Q: What does r²SCAN+D3(BJ) give for TiSnTaS6 in P3m1 (+1% uniaxial strain along [11-20], other dimensions held)?
A: The average nearest-neighbor distance is 2.480 Å.

Q: What does PBEsol give for InCrFBrCl in Pmm2 (spins ferromagnetic)?
A: The ΔE_f is -1.19 eV/atom.

Task: estimate the PBEsol result for Au9InSn2 in P-6m2 (-1.5% biaxial strain in the (0001) plane).
Answer: volume 20.0 A^3/atom

Q: What does r2SCAN give for intermetallic BaMg6Li2Au2 in #38?
A: The volume is 23.4 A^3/atom.

Task: estimate the HSE06+D3(BJ) result for C16H20Te2 in #2 (remark: without LO-TO splitting).
Answer: highest phonon wavenumber at q = 0 (without LO–TO splitting) 3237 cm⁻¹

Task: estimate the PBEsol result for intermetallic Hf3Nb in #63.
Answer: volume 20.5 A^3/atom

Task: estimate the r²SCAN+rVV10 result for CdBe7S5Se3 in #156.
Answer: m_h* (harmonic average over directions) 0.695 m0 and median photon energy of the optical transitions 7.359 eV

Q: What does PBEsol give for TiSi in Cmmm?
A: The ΔE_f is -0.62 eV/atom.
When TiSi (Pnma) is measured, the formation enthalpy is -145 kJ/mol (direct reaction calorimetry).

Task: estimate the M06-SX result for epsilon-FeSi in P213 (+3% uniaxial strain along [110], other dimensions held).
Answer: theoretical direct gap E_g,dir 2.088 eV
In experiments on unstrained FeSi (cubic FeSi (B20), P213), the smallest direct gap is 0.07 eV (single crystal, 7 K, spectroscopic ellipsometry).

Task: estimate the B3PW91 result for Ga8Te5Se3 in #6 (47% unlike-species pairs, Pm ordering) (remark: doubtful: the result may owe much to the strain of another method's geometry).
Answer: theoretical direct gap E_g,dir 1.513 eV

Q: What does r2SCAN give for ZnSc2O (zinc scandium oxide) in #166?
A: The elastic stiffness coefficient c13 is 70.62 GPa, the elastic stiffness coefficient c33 is 179.8 GPa, the elastic stiffness coefficient c44 is 81.27 GPa, the Poisson's ratio (Voigt–Reuss–Hill average) is 0.240, the polycrystalline longitudinal elastic wave velocity v_l is 6.567 km/s and the shear sound speed (polycrystalline) is 3.841 km/s.

Task: estimate the MACE-MPA-0 (machine-learned potential) result for Y3As2Bi in #164 (33% unlike-species pairs, P3m1 ordering).
Answer: elastic stiffness coefficient c44 52.68 GPa, highest Γ-point phonon frequency of the simulation cell 192.8 cm⁻¹, Poisson's ratio (Voigt–Reuss–Hill average) 0.257, polycrystalline longitudinal elastic wave velocity v_l 4.260 km/s, shear sound speed (polycrystalline) 2.436 km/s and Θ_D (elastic) 268.7 K

Q: What does r2SCAN give for intermetallic Sr2Zn3Al5 in #115 ((110) plane strained biaxially by +1.5%) (remark: doubtful)?
A: The DOS within ~0.2 eV of E_F is 0.337 states/eV per atom.

Q: What does MGGAC give for 3R-LaCuO2?
A: The average electron effective mass is 0.73 m0.

Q: What does DD-PBE0 give for SrPdF6 (strontium palladium fluoride) in #148?
A: The theoretical energy gap is 7.36 eV.

Q: What does PBEsol give for LaScRu2O6 (lanthanum scandium ruthenium oxide) in #146?
A: The volume is 12.0 A^3/atom.